{"compound": "PbF2", "space_group": "Fm-3m", "method": "BLYP", "average volume per atom [Å³ per atom]": 18.2, "experiment": "volume = 17.46 Å³/atom (diffraction)"}